First-principles data

formula; space group; theory; remark; result; lab value
Ti₂CoCu; No. 99; EAM (force field); -; "stiffness matrix element C44 79.83 GPa; ν_VRH 0.370; polycrystalline P-wave velocity 5.119 km/s; vt (polycrystal) 2.325 km/s; Debye temperature (elastic) 320.0 K"; -
CaPbS₂; No. 123; DFT-r2SCAN; -; "stiffness matrix element C44 23.37 GPa; ν_VRH 0.254; polycrystalline P-wave velocity 4.517 km/s; vt (polycrystal) 2.595 km/s; Debye temperature (elastic) 292.9 K"; -
MoIr₈; No. 139; PET-MAD-S 1.6 (machine-learned potential); -; "stiffness matrix element C44 217.0 GPa; ν_VRH 0.218; polycrystalline P-wave velocity 5.005 km/s; vt (polycrystal) 3.005 km/s; Debye temperature (elastic) 406.8 K"; -
TaW₂Mo; No. 225; DFT-PBEsol; -; "stiffness matrix element C44 111.5 GPa; ν_VRH 0.308; polycrystalline P-wave velocity 5.185 km/s; vt (polycrystal) 2.729 km/s; Debye temperature (elastic) 360.7 K"; -
Sr6Rh2Ag; P-31m; SevenNet-0 (machine-learned potential); -; "stiffness matrix element C44 9.00 GPa; ν_VRH 0.324; polycrystalline P-wave velocity 2.921 km/s; vt (polycrystal) 1.491 km/s; Debye temperature (elastic) 145.3 K"; -
ScTiNi; No. 189; SevenNet-0 (machine-learned potential); -; "stiffness matrix element C44 18.25 GPa; ν_VRH 0.436; polycrystalline P-wave velocity 5.087 km/s; vt (polycrystal) 1.718 km/s; Debye temperature (elastic) 226.9 K"; -
TiNbMn₄; No. 164; MACE-MPA-0 (machine-learned potential); -; "stiffness matrix element C44 50.10 GPa; maximum phonon frequency at Γ (simulation cell) 291.5 cm^-1; ν_VRH 0.356; polycrystalline P-wave velocity 5.766 km/s; vt (polycrystal) 2.723 km/s; Debye temperature (elastic) 388.9 K"; -
La2PbSnO6; R3; MACE-MPA-0 (machine-learned potential); -; "stiffness matrix element C44 37.04 GPa; ν_VRH 0.354; polycrystalline P-wave velocity 4.554 km/s; vt (polycrystal) 2.168 km/s; Debye temperature (elastic) 284.0 K"; -
Pb₂CGe; No. 160; PET-MAD-S 1.6 (machine-learned potential); -; "stiffness matrix element C44 21.85 GPa; ν_VRH 0.314; polycrystalline P-wave velocity 3.205 km/s; vt (polycrystal) 1.668 km/s; Debye temperature (elastic) 189.4 K"; -
Ta₇Ir₆; No. 166; PET-OMat-S (machine-learned potential); -; "stiffness matrix element C44 90.49 GPa; ν_VRH 0.296; polycrystalline P-wave velocity 4.784 km/s; vt (polycrystal) 2.573 km/s; Debye temperature (elastic) 335.0 K"; -
Ti₃Ir₂NiSi₃; No. 189; MACE-MPA-0 (machine-learned potential); -; "stiffness matrix element C44 82.64 GPa; maximum phonon frequency at Γ (simulation cell) 319.8 cm^-1; ν_VRH 0.317; polycrystalline P-wave velocity 5.539 km/s; vt (polycrystal) 2.868 km/s; Debye temperature (elastic) 396.7 K"; -
wurtzite InP; -; PET-OMat-S+D3(BJ) (machine-learned potential); -; "stiffness matrix element C44 26.36 GPa; ν_VRH 0.289; polycrystalline P-wave velocity 4.711 km/s; vt (polycrystal) 2.564 km/s; Debye temperature (elastic) 289.1 K"; "InP (F-43m): Poisson's ratio 0.292 (isotropic average of measured elastic constants), longitudinal speed of sound 5.13 km/s, Debye temperature 321 K; InP (zincblende, F-43m): transverse speed of sound 3.1 km/s (300 K)"
FrLuS₂; No. 166; DFT-r2SCAN; -; "stiffness matrix element C44 26.48 GPa; ν_VRH 0.241; polycrystalline P-wave velocity 3.593 km/s; vt (polycrystal) 2.100 km/s; Debye temperature (elastic) 226.6 K"; -
SrZn₄Ge₃; No. 123; PET-MAD-S 1.6 (machine-learned potential); -; "stiffness matrix element C44 45.64 GPa; ν_VRH 0.294"; -
HfNi₈; No. 139; PET-OMat-S (machine-learned potential); -; "stiffness matrix element C44 111.8 GPa; ν_VRH 0.319; polycrystalline P-wave velocity 5.351 km/s; vt (polycrystal) 2.757 km/s; Debye temperature (elastic) 405.1 K"; -
V₂Pd₃; No. 139; MACE-MPA-0 (machine-learned potential); -; "stiffness matrix element C44 82.98 GPa; ν_VRH 0.318; polycrystalline P-wave velocity 5.062 km/s; vt (polycrystal) 2.615 km/s; Debye temperature (elastic) 356.9 K"; -
VPdS₂; No. 187; PET-OMAD-S (machine-learned potential); -; "stiffness matrix element C44 27.77 GPa; ν_VRH 0.327; polycrystalline P-wave velocity 5.490 km/s; vt (polycrystal) 2.784 km/s; Debye temperature (elastic) 375.7 K"; -
RuPt8; I4/mmm; PET-OMat-S (machine-learned potential); -; "stiffness matrix element C44 88.50 GPa; ν_VRH 0.374; polycrystalline P-wave velocity 4.047 km/s; vt (polycrystal) 1.814 km/s; Debye temperature (elastic) 244.8 K"; -
LaAgO; No. 129; MACE-MPA-0 (machine-learned potential); -; "stiffness matrix element C44 18.64 GPa; ν_VRH 0.284; polycrystalline P-wave velocity 3.603 km/s; vt (polycrystal) 1.978 km/s; Debye temperature (elastic) 236.9 K"; -
Co₃Cu; No. 187; PET-OMat-S (machine-learned potential); -; "stiffness matrix element C44 60.40 GPa; ν_VRH 0.301"; -
Sn2NiF6; P-3; SevenNet-0 (machine-learned potential); doubtful: it relaxed to a cell whose proportions differ from the given one's by over 8%; "stiffness matrix element C44 11.65 GPa; ν_VRH 0.279; polycrystalline P-wave velocity 3.259 km/s; vt (polycrystal) 1.803 km/s; Debye temperature (elastic) 242.9 K"; -
Ho₂SbO₂; No. 139; MACE-MPA-0 (machine-learned potential); -; "stiffness matrix element C44 16.59 GPa; ν_VRH 0.345; polycrystalline P-wave velocity 3.847 km/s; vt (polycrystal) 1.870 km/s; Debye temperature (elastic) 233.7 K"; -
K₃NaO₂; No. 164; SevenNet-0+D3(BJ) (machine-learned potential); doubtful: it relaxed to a cell whose proportions differ from the given one's by over 8%; "stiffness matrix element C44 2.88 GPa; maximum phonon frequency at Γ (simulation cell) 336.3 cm^-1; ν_VRH 0.296; polycrystalline P-wave velocity 3.729 km/s; vt (polycrystal) 2.007 km/s; Debye temperature (elastic) 220.9 K"; -
Nb2VAu2; I4/mmm; PET-OMAD-S (machine-learned potential); -; "stiffness matrix element C44 34.43 GPa; ν_VRH 0.381; polycrystalline P-wave velocity 4.420 km/s; vt (polycrystal) 1.938 km/s; Debye temperature (elastic) 256.5 K"; -